Computed values

compound & space group & system & theory & remark & mean atomic volume [Å^3/atom] & measured \\
\hline
Ti$_{5}$Ir$_{6}$Al & Immm & - & HSE06 & - & 15 & - \\
HfV$_{3}$SiC$_{2}$ & Cmcm & - & MACE-MPA-0 (machine-learned potential) & - & 12 & - \\
C$_{8}$H$_{18}$N$_{2}$Te$_{4}$ & C2/m & at 0.5 GPa & r2SCAN+D3(BJ) & - & 12 & - \\
Co7Pd2 & P-31m & - & PET-OMat-S (machine-learned potential) & - & 12 & - \\
In$_{2}$Ga$_{2}$As$_{3}$Sb & Cm & - & r2SCAN & - & 27 & - \\
perovskite potassium nickel trifluoride & Pm$\bar{3}$m & biaxially strained by +1.5% in the (001) plane & SevenNet-l3i5 (machine-learned potential) & - & 14 & - \\
HfTiVSe6 & Cm & - & rev-vdW-DF2 & - & 22 & - \\
Ta3CoNi2Si3 & P3m1 & - & MACE-MPA-0 (machine-learned potential) & - & 15 & - \\
AgCu$_{8}$ & P$\bar{3}$1m & - & EAM (force field) & - & 13 & - \\
Ta3W13 & Amm2 & -1% uniaxial strain along [010] & r2SCAN & - & 16 & - \\
InAl$_{3}$P$_{2}$SbAs & Cm & biaxially strained by +1% in the (100) plane & PBEsol & - & 25 & - \\
Ti$_{8}$Ru$_{3}$Cu$_{5}$ & P4mm & - & PBEsol & - & 14 & - \\
AgCu7 & P-6m2 & at 9 GPa & EAM (force field) & - & 13 & - \\
La2PdPtGa4Al8 & I4/mmm & - & PBEsol & - & 19 & - \\
W$_{2}$TiO$_{6}$ & P$\bar{6}$m2 & - & rVV10 & - & 12 & - \\
CaAg$_{6}$Ga$_{2}$ & P4/mmm & - & MACE-MPA-0 (machine-learned potential) & doubtful: it relaxed to a cell whose proportions differ from the given one's by over 8% & 20 & - \\
W3CrO12 & I4mm & - & r2SCAN & - & 14 & - \\
Ge$_{4}$SnSTe$_{2}$Se$_{2}$ & C2/m & - & SevenNet-0 (machine-learned potential) & - & 26 & - \\
V$_{3}$As$_{2}$ & P4/m & biaxially strained by -1.5% in the (110) plane & PBEsol & - & 14 & unstrained V3As2 (P4/m): volume = 14.78 Å³/atom (diffraction) \\
silicon diselenide & Pa$\bar{3}$ & - & r2SCAN+D3(BJ) & - & 19 & SiSe2 (Ibam): volume = 28.28 Å³/atom (diffraction) \\
Zr10MnW & P-1 & - & PBEsol & - & 20 & - \\
α-arsenic & - & [1$\bar{1}$00] axis strained uniaxially by -2% & rVV10 & - & 24 & unstrained As (R-3m): volume = 21.33 Å³/atom (78 K, diffraction) \\
BaNiS2O8 & R-3 & - & SevenNet-0 (machine-learned potential) & - & 13 & - \\
CdAsP & C2 & - & SCAN+rVV10 & - & 21 & - \\